First-principles data

As measured, Nb3Sn (Pm-3n) has a volume of 18.33 Å³/atom (diffraction). Within HSEsol, A15 Nb3Sn [Pm-3n] is found to have a volume of 18 A^3/atom.

Experiment gives TiAu (Pm-3m) a volume of 17.23 Å³/atom (diffraction). B19 TiAu [Pmma] was studied in AM05, where its volume equals 16 A^3/atom.

LaCoInGaBi [Pmmm] (1/1 SL) was studied in vdW-DF, where its volume equals 26 A^3/atom.

CoNiCuAl3 [Pmma] (2/2 SL) was studied in DFT-PBEsol, where its volume equals 12 A^3/atom.

Sn3Ge3S2Se2Te2 [Pmn21] (2 + 2 superlattice) was studied in DFT-PBEsol, where its volume equals 25 A^3/atom.

Within PET-OMAD-S (machine-learned potential), PtSiGe [P4/nmm] (1/1 SL) is found to have a volume of 17 A^3/atom.

Zn2SnGeAs4 [Pc] (2 + 2 superlattice) was studied in DFT-r2SCAN (remark: doubtful: a label or description may not fit the structure that was computed), where its volume equals 24 A^3/atom.

BaCdSb2 [P4/nmm] was studied in DFT-PBEsol, where its volume equals 31 A^3/atom.